scandium oxide bromide in Pmmn | r2SCAN+rVV10 | volume: 20 Å3/atom [measured: volume 20.36 Å³/atom (293 K, diffraction)]
PbTiO3 in R-3 | r2SCAN+rVV10 | volume: 15 Å3/atom [measured: PbTiO3 (P4mm): volume 12.62 Å³/atom (298 K, diffraction)]
S8TlV5 in Cm | r2SCAN | volume: 18 Å3/atom [measured: S8TlV5 (C2): volume 17.02 Å³/atom (diffraction)]
ordered Cd0.5Zn0.5O in P-4m2 | r2SCAN | volume: 14 Å3/atom
IrO9P3 in P-1 | r2SCAN | volume: 14 Å3/atom
In2PtYb in Cmcm | r2SCAN | volume: 22 Å3/atom
CeOPRu in P4/nmm | r2SCAN | volume: 16 Å3/atom
OsSSb in P21/c | r2SCAN | volume: 19 Å3/atom
Bi3NbO7 in P-1 | r2SCAN | volume: 15 Å3/atom
CuLaO3 in Ama2 | r2SCAN | volume: 14 Å3/atom [measured: CuLaO3 (P4/mmm): volume 11.59 Å³/atom (diffraction)]
Y8Rh5C12 in C2/m | r2SCAN | volume: 15 Å3/atom
double perovskite IrNaNd2O6 | r2SCAN | volume: 13 Å3/atom [measured: volume 12.90 Å³/atom (diffraction)]